Simulation summary

formula; symmetry; expt.; method; bulk modulus [GPa]
Au1 Ba2 P1; Fm3̄m; -; DFT-r2SCAN; 41
ZrZnGa4Al10; P4/mmm; -; DFT-r2SCAN; 93
Cu2 O7 Y4; C2/m; -; r²SCAN+U; 119
monazite-type CeVO4; P21/c; CeVO4 (zircon, I41/amd): bulk modulus 125 GPa (powder, 300 K, high-pressure synchrotron XRD); r²SCAN+U; 106